Computed values

HSE06@PBE gives marcasite-type ruthenium ditelluride [Pnnm, No. 58] a calculated smallest direct gap of 1.692 eV.
PBE+D3 predicts that the (11-20) surface of InAlO3 [R3c] (7.8 Å film) has a calculated smallest direct gap of 1.692 eV.
HSE06 hybrid DFT predicts that zinc-blende cadmium sulphide [F-43m, No. 216] has a calculated smallest direct gap of 2.191 eV. As measured, it has a band gap of 2.5 eV.
HSE06 hybrid DFT gives LaScAl2O6(100) [Imm2, No. 44] (10.6-Å-thick slab) (remark: doubtful: the cells may differ in a second way, such as a distortion that only some of them made, so their differences needn't come from the stated change) a calculated smallest direct gap of 4.911 eV.